| Crystal | Space group | System | expt. | Method | Result |
|---|---|---|---|---|---|
| GaN | - | - | volume 11.52 Å³/atom (diffraction) | DFT-PBEsol | volume 11.4 Å³/atom |
| Ti2HfPb3O9 | #123 | - | - | SevenNet-l3i5 (machine-learned potential) | lowest optical phonon at the zone centre (negative if imaginary) -225.8 cm⁻¹ |
| ordered NbSe1.5S0.5 | - | 2D form | - | DFT-r2SCAN | work function 5.77 eV |
| Mg10GaBi | C2 | - | - | DFT-PBE | lattice constant b 5.493 Å; density 3.142 g/cm³; mean distance to the nearest neighbour 3.111 Å |